First-principles data

Within r2SCAN, Re$_{2}$Si [Pnma, No. 62] is found to have a net spin moment of 0.00 Bohr magnetons per atom.

In experiments on MnO (Fm-3m), the volume is 10.98 Å³/atom (diffraction). MnO [P4/nmm] was studied in r²SCAN+U+rVV10, where its cell volume per atom equals 11.8 Å3/atom.

A (011) slab of iron(III) selenide (Fe$_{2}$Se$_{3}$) [Pmmn, No. 59] was studied in r2SCAN, where its E$_{surf}$ equals 0.25 J/m^2.

Within r²SCAN+rVV10, Ga2SiS5 [P2] is found to have a heat of formation of -0.78 eV atom⁻¹.